First-principles data

PW91 predicts that the Au-Cu-Sn compound Au₄Cu₅Sn₃ (space group P3m1) has a DOS near EF (about ±0.4 eV) of 0.248 states/eV per atom.
PW91 predicts that WC-type CrC (-3% biaxial strain in the (0001) plane, other dimensions held) has a DOS near EF (about ±0.2 eV) of 0.294 states/eV per atom, a mean Fermi speed of 4.013 10⁵ m/s, an E_strain of 40.09 meV atom⁻¹ and an average in-plane stress (σxx + σyy)/2 (tensile > 0) of -26.62 GPa.
PBE predicts that the Co-Al compound CoAl (space group R3̄m) (spins alternating (0001) planes) has a DOS near EF (about ±0.4 eV) of 0.873 states/eV per atom, a highest spin moment of any atom of 0.789 μ_B and a ΔE vs. the FM-initialized calculation of -9.67 meV per Co atom.
HSE06@PBE gives GaB₃N₃P (space group Pmm2) (at 4 GPa) a calculated smallest valence-to-conduction band gap at the same k-point of 2.587 eV.
r2SCAN predicts that the Pt-Hg compound PtHg₂ (space group P4/mmm) (-1.5% uniaxial strain along [110]) (remark: doubtful) has a mean Fermi speed of 9.522 10⁵ m/s.
PW91 predicts that In8As5Sb3 (space group Pm) has a calculated band gap Eg of 0.0 eV.
PBE gives hafnium vanadium aluminum carbide (HfVAlC) (space group P3m1) (P3m1 order with 50% unlike pairs) a DOS near EF (about ±0.4 eV) of 0.512 states/eV per atom and a total energy with respect to the P3̄m1 configuration with 0% unlike-atom pairs of 0.117 meV atom⁻¹.
r2SCAN+D3(BJ)-ATM predicts that ZrTaCN (space group P3m1) (-2.4% uniaxial strain along [1-100]) has an atomic volume of 12 Å³ per atom.
PBE gives CrTiN2 (space group P4/mmm) a formation enthalpy of -1.1 eV per atom.
As measured, CuAl (C2/m) has a volume of 14.03 Å³/atom (diffraction). PBE predicts that the Cu-Al compound CuAl (space group P4/mmm) has an atomic volume of 13 Å³ per atom.
PBE gives Sn₂SSe (space group R3̄m) a Hill shear modulus of 29.91 GPa, an E_VRH of 75.03 GPa, an elastic modulus C11 of 88.42 GPa, an elastic modulus C12 of 26.38 GPa, an elastic modulus C13 of 37.86 GPa and an elastic modulus C33 of 76.50 GPa.
PET-OMAD-S (machine-learned potential) predicts that bismuth nickel oxide (BiNiO₃) (space group R3c) (-1% biaxial strain in the (0001) plane) has an E_strain of 2.084 meV atom⁻¹ and an average in-plane stress (σxx + σyy)/2 (tensile > 0) of -3.031 GPa.
PBEsol gives the Ru-Ni-Al compound RuNiAl₂ (space group P4/mmm) (+3% biaxial strain in the (001) plane) a perpendicular strain ε⊥ along the (001) normal of -1.945 %.
PBE+D3(BJ) gives niobium tungsten molybdenum sulfide (NbW₂MoS₈) (space group Pmm2) (-1% biaxial strain in the (010) plane) a DOS near EF (about ±0.4 eV) of 0.233 states/eV per atom, an E_strain of 3.242 meV atom⁻¹ and an average in-plane stress (σxx + σyy)/2 (tensile > 0) of -2.870 GPa.
PBE+D3(BJ) predicts that palladium platinum selenide (PdPtSe₂) (space group C2/m) has a DOS near EF (about ±0.2 eV) of 0.558 states/eV per atom.
MACE-MPA-0 (machine-learned potential) gives Zn₂Mn₆CSe (space group P4/mmm) (remark: without LO-TO splitting) a highest optical phonon frequency at Γ of 786 1/cm.